DFT results

When manganese at the iron position in Zr3Fe (Cmcm, orthorhombic) (1-in-6 replacement) is calculated with MACE-MPA-0 (machine-learned potential), the substitution energy E_sub is 0.34 eV.
When a nanosheet of 4Hb-tantalum(IV) sulfide (2-layer slab) is calculated with r2SCAN+D3(BJ) (remark: doubtful), the vacuum work function is 6.08 eV. Measurements on TaS2 (P-3m1) find a work function of 5.2 eV.
When ordered BaSbAs0.5P1.5 (P1, triclinic) is calculated with MACE-MPA-0 (machine-learned potential), the B0 is 31 GPa.
We ran vdW-DF2 on a neutral gold-on-silicon antisite (3-fold site) in Y2Au2Si3 (P21/m, monoclinic) (28-atom supercell, referenced to the pure elements) (remark: doubtful: it includes the strain energy of another functional's geometry) and found that its defect formation energy is -0.33 eV.
We ran r2SCAN+D3(BJ)-ATM on Bi substituting for Zr in ZrS (I41md) (1 in 18) and found that its substitution energy E_sub is 4.89 eV.
When Tl2CdGeS4(100) (I-42m, tetragonal) (film thickness 3.8 Å) is calculated with LDA (remark: doubtful: it includes the strain energy of another functional's geometry), the surface formation energy is 0.37 J/m².
When a neutral Ga vacancy (site 2 of 2) in In3Ga2AlP6 (Pm) (24-atom cell) is calculated with PBEsol, the average outward displacement of the defect's nearest neighbors is -0.198 Å and the largest displacement of a host atom is 0.421 Å.
When Mn3Cu4Ge2(10-10) (P-62m, hexagonal) (film thickness 6.0 Å) is calculated with r2SCAN, the mean nearest-neighbor separation is 2.504 Å, the vertical distance between the film's topmost and bottommost nuclei is 4.369 Å and the minimum nearest-neighbour distance is 2.467 Å.
When KICl2 (C2/c) is calculated with r2SCAN+D3(BJ)-ATM+SOC, the formation energy from the elements is -1.37 eV per atom.
We ran PBEsol on gold at the mercury position (site 1 of 3) in Ag4Hg3Sn2Se9 (P1, triclinic) (1-in-6 replacement) and found that its unit-cell edge length a is 7.364 Å, its cell length b is 7.374 Å, its lattice parameter c is 10.44 Å, its ⟨dNN⟩ (dopant site, 4-fold coordination) is 2.541 Å and its per-atom volume change ΔV/V0 is -0.890 %.
We ran PBEsol on the (100) surface of Y5AsSb4 (I4/mmm) (8.6 Å film) and found that its surface formation energy is 1.16 J/m².
When Br substituting for Te (6-fold site) in AgTeO3 (P21/m) (1 in 8) is calculated with SevenNet-0 (machine-learned potential), the substitution energy E_sub is 5.38 eV.
We ran MS1 on ZrPdSi(10-10) (P-62m, hexagonal) (film thickness 22.8 Å) (remark: doubtful: it includes the strain energy of another functional's geometry) and found that its surface formation energy is 2.33 J/m².
When the neutral vacancy (site 2 of 4) in selenium (P212121, orthorhombic) (32-atom supercell, referenced to the pure elements) is calculated with r2SCAN-L (remark: doubtful: it includes the strain energy of another functional's geometry), the defect formation energy is 0.07 eV.
When La2CoAlO6(11-20) (R-3, rhombohedral) (film thickness 10.7 Å) is calculated with PBEsol, the CBM depth below vacuum is 4.65 eV.
When In3Ga5As7Sb (Pm) is calculated with r2SCAN, the average distance from In to its 4 nearest neighbors is 2.648 Å.